Calculated properties

Crystal & Space group & System & Functional & Result & experiment \\
\hline
Cr$_2$Hf$_2$N$_5$Zr & R$\bar{3}$m, #166 & - & PBEsol & lattice parameter along the a axis 3.118 Å; unit-cell parameter c 36.87 Å & - \\
In$_2$Pd & I4/mcm, #140 & - & r2SCAN & lattice parameter along the a axis 6.569 Å; unit-cell parameter c 5.702 Å; mass per unit volume 9.074 g/cm³; average nearest-neighbor distance 2.832 Å; avg. distance from In to its 15 NNs 3.276 Å & - \\
Au$_2$MgSc$_3$ & Pmc2$_1$, #26 & - & r2SCAN & lattice parameter along the a axis 4.631 Å; b-axis lattice constant 8.422 Å; unit-cell parameter c 6.406 Å & - \\
MgZn7S4Se4 & P3m1 & I substituting for Se (site 3 of 4), 25% I & r2SCAN & lattice parameter along the a axis 3.942 Å; unit-cell parameter c 27.09 Å; mean distance between the dopant and its 4 nearest neighbours 2.900 Å; atomic volume change ΔΩ/Ω$_0$ 5.758 % & - \\
La$_2$Sb & I4/mmm, #139 & - & r2SCAN & lattice parameter along the a axis 4.655 Å; unit-cell parameter c 18.29 Å; mass per unit volume 6.696 g/cm³; average nearest-neighbor distance 3.326 Å; shortest interatomic contact 3.291 Å & a = 4.629, c = 18.098 Å (diffraction), density 6.87 g/cm³ (298 K, X-ray density) \\
HfMgSc$_2$ & R$\bar{3}$m, #166 & - & r2SCAN & lattice parameter along the a axis 3.229 Å; unit-cell parameter c 31.50 Å; mass per unit volume 5.125 g/cm³; average nearest-neighbor distance 3.168 Å; shortest interatomic contact 3.147 Å & - \\
cubic tripotassium bismuthide & - & - & r2SCAN & lattice parameter along the a axis 8.604 Å & a = 8.805 Å (BiF3 type) \\
Al$_2$CuLaNi & P4/nmm, #129 & - & r2SCAN & lattice parameter along the a axis 4.273 Å; unit-cell parameter c 9.960 Å; mass per unit volume 5.755 g/cm³; average nearest-neighbor distance 2.623 Å; shortest interatomic contact 2.444 Å & - \\
Ga$_2$NP & R3m, #160 & Al$_\text{Ga}$ (next to 4 N), 1 in 16 & r2SCAN & lattice parameter along the a axis 3.519 Å; unit-cell parameter c 34.73 Å; mean distance between the dopant and its 4 nearest neighbours 2.005 Å; atomic volume change ΔΩ/Ω$_0$ -0.544 % & - \\
Ca$_3$La$_3$Pd$_4$ & C2, #5 & Li$_\text{Pd}$ (site 1 of 3), 1 in 12 & r2SCAN & lattice parameter along the a axis 11.28 Å; b-axis lattice constant 11.62 Å; unit-cell parameter c 4.155 Å; mean distance between the dopant and its 9 nearest neighbours 3.222 Å; atomic volume change ΔΩ/Ω$_0$ 1.597 % & - \\
Cl$_6$InNa$_3$ & R3, #146 & - & HSE06 & lattice parameter along the a axis 6.908 Å; unit-cell parameter c 18.47 Å & - \\
AgBa$_2$CuF$_2$Te$_2$ & P$\bar{4}$m2, #115 & Sb$_\text{Te}$, 1 in 8 & r2SCAN & lattice parameter along the a axis 4.494 Å; unit-cell parameter c 9.556 Å; mean distance between the dopant and its 4 nearest neighbours 2.675 Å; atomic volume change ΔΩ/Ω$_0$ 0.101 % & - \\
Au$_{12}$CuIn$_3$ & P4/mmm, #123 & Pb$_\text{In}$ (site 1 of 2), 1 in 6 & r2SCAN & lattice parameter along the a axis 4.193 Å; unit-cell parameter c 16.45 Å; mean distance between the dopant and its 12 nearest neighbours 3.034 Å; atomic volume change ΔΩ/Ω$_0$ 1.375 % & - \\
CNi$_6$Zn$_2$ & Fm$\bar{3}$m, #225 & - & r2SCAN & lattice parameter along the a axis 7.226 Å & - \\
silver bismuth ditelluride & R$\bar{3}$m, #166 & P$_\text{Te}$, 1 in 14 & r2SCAN & lattice parameter along the a axis 4.369 Å; unit-cell parameter c 21.05 Å; mean distance between the dopant and its 6 nearest neighbours 2.778 Å; atomic volume change ΔΩ/Ω$_0$ -2.080 % & - \\
NO$_5$Sc$_5$ & C2/m, #12 & - & r2SCAN & lattice parameter along the a axis 9.949 Å; b-axis lattice constant 4.347 Å; unit-cell parameter c 6.234 Å; mass per unit volume 4.142 g/cm³; average nearest-neighbor distance 2.152 Å; lattice angle β of the conventional cell 108.6 ° & - \\